{"compound": "rhombohedral PdIn2", "space_group": "R-3m, No. 166", "method": "OFR2", "atomic volume [A^3/atom]": 20.4}
{"compound": "monoclinic AgBiO3", "space_group": "C2/m, No. 12", "experiment": "AgBiO3 (R-3): volume 14.81 Å³/atom (diffraction)", "method": "BEEF-vdW", "atomic volume [A^3/atom]": 16.4}
{"compound": "NiCu3In2", "space_group": "P-3m1", "system": "-1.2% biaxial strain in the (10-10) plane", "method": "MACE-MPA-0 (machine-learned potential)", "atomic volume [A^3/atom]": 14.7}
{"compound": "η-AuSn4", "space_group": "Ccce, No. 68", "system": "+1.6% uniaxial strain along [001]", "experiment": "unstrained AuSn4 (Aea2): volume 24.84 Å³/atom (diffraction)", "method": "MACE-MPA-0 (machine-learned potential)", "atomic volume [A^3/atom]": 26.3}
{"compound": "triclinic NbRuNiCu", "space_group": "P-1, No. 2", "method": "DFT-PBEsol", "atomic volume [A^3/atom]": 13.0}
{"compound": "kesterite Cu2ZnGeTe4", "system": "+2% uniaxial strain along [100]", "method": "DFT (LDA)", "atomic volume [A^3/atom]": 26.4}
{"compound": "orthorhombic Ra3CaO4", "space_group": "Cmmm, No. 65", "method": "DFT (r2SCAN)", "atomic volume [A^3/atom]": 21.1}
{"compound": "cubic Sr3SbBr3", "space_group": "Pm-3m, No. 221", "method": "WC", "atomic volume [A^3/atom]": 36.6}
{"compound": "half-Heusler CuMgSb", "experiment": "volume 19.55 Å³/atom (diffraction)", "method": "hybrid DFT (HSE06)", "atomic volume [A^3/atom]": 19.9}
{"compound": "tetragonal NbVAu2", "space_group": "P4/mmm, No. 123", "system": "-0.75% biaxial strain in the (110) plane", "method": "hybrid DFT (HSE06)", "atomic volume [A^3/atom]": 16.2}
{"compound": "tetragonal La2Ni3P4", "space_group": "P-4m2, No. 115", "method": "DFT (LDA)", "atomic volume [A^3/atom]": 15.9}
{"compound": "rhombohedral GeSbTe3", "space_group": "R3m, No. 160", "system": "-0.8% uniaxial strain along [1-100]", "method": "optB88-vdW", "atomic volume [A^3/atom]": 31.1}
{"compound": "elpasolite Cs2NaInF6", "experiment": "volume 17.65 Å³/atom (diffraction)", "method": "DFT-PBEsol", "atomic volume [A^3/atom]": 17.5}
{"compound": "rhombohedral ZrTe2", "space_group": "R-3m, No. 166", "system": "+0.5% biaxial strain in the (0001) plane", "method": "HSE06+D3(BJ)", "atomic volume [A^3/atom]": 29.3}
{"compound": "Cu3Te", "space_group": "Pm-3m", "method": "hybrid DFT (HSE06)", "atomic volume [A^3/atom]": 15.4}
{"compound": "Hf2Cl4I3Br", "space_group": "P1", "method": "HSE06+D3", "atomic volume [A^3/atom]": 35.8}
{"compound": "monoclinic Cu4Zr2Se3S3", "space_group": "Cm, No. 8", "method": "AM05", "atomic volume [A^3/atom]": 19.8}
{"compound": "B2Cl3I3", "space_group": "Pm", "system": "at 1.5 GPa", "method": "HSE06+D3", "atomic volume [A^3/atom]": 30.5}
{"compound": "trigonal WMo2O8", "space_group": "P-3m1, No. 164", "system": "-3% biaxial strain in the (0001) plane", "method": "vdW-DF-cx", "atomic volume [A^3/atom]": 14.9}
{"compound": "B2 ScZn", "space_group": "Pm-3m, No. 221", "experiment": "volume 18.80 Å³/atom (diffraction)", "method": "hybrid DFT (HSE06)", "atomic volume [A^3/atom]": 18.9}
{"compound": "BaMoS4", "space_group": "I41/a", "method": "PET-OMAD-S (machine-learned potential)", "atomic volume [A^3/atom]": 27.1}
{"compound": "monoclinic Ba2SrTl2AsP3", "space_group": "Cm, No. 8", "method": "hybrid DFT (HSE06)", "atomic volume [A^3/atom]": 29.2}
{"compound": "rhombohedral CoPt3Al4", "space_group": "R3, No. 146", "system": "at 1.5 GPa", "method": "EAM (force field)", "atomic volume [A^3/atom]": 14.7}
{"compound": "spinel Mg2GeO4", "system": "+1.2% uniaxial strain along [001]", "experiment": "unstrained Mg2GeO4 (Fd-3m): volume 10.01 Å³/atom (diffraction)", "method": "DFT-PBEsol", "atomic volume [A^3/atom]": 10.1}
{"compound": "tetragonal LaTiAu2Ga", "space_group": "I-4m2, No. 119", "method": "HISS", "atomic volume [A^3/atom]": 21.3}
{"compound": "reidite (ZrSiO4)", "space_group": "I41/a, No. 88", "system": "at 10 GPa", "experiment": "ZrSiO4 (I41/a) at ambient pressure: volume 10.09 Å³/atom (diffraction)", "method": "PET-MAD-S 1.6 (machine-learned potential)", "atomic volume [A^3/atom]": 9.5}
{"compound": "MgSc3Co2", "space_group": "P4/mmm", "method": "DFT (r2SCAN)", "atomic volume [A^3/atom]": 18.4}
{"compound": "orthorhombic TiV3C4", "space_group": "Pmm2, No. 25", "method": "r²SCAN-L", "atomic volume [A^3/atom]": 11.8}
{"compound": "BaZnSi", "space_group": "P63/mmc", "experiment": "volume 26.90 Å³/atom (diffraction)", "method": "HSE12s", "atomic volume [A^3/atom]": 27.3}
{"compound": "orthorhombic LaYPt2", "space_group": "Amm2, No. 38", "system": "+1.6% biaxial strain in the (001) plane", "method": "DFT-PBEsol", "atomic volume [A^3/atom]": 23.3}
{"compound": "orthorhombic perovskite YInO3", "system": "at 4.5 GPa", "experiment": "YInO3 (P63cm) at ambient pressure: volume 13.86 Å³/atom (diffraction)", "method": "PET-MAD-S 1.6+D3(BJ) (machine-learned potential)", "atomic volume [A^3/atom]": 12.5}
{"compound": "cubic Ca4S3Se", "space_group": "Pm-3m, No. 221", "method": "DFT (r2SCAN)", "atomic volume [A^3/atom]": 23.9}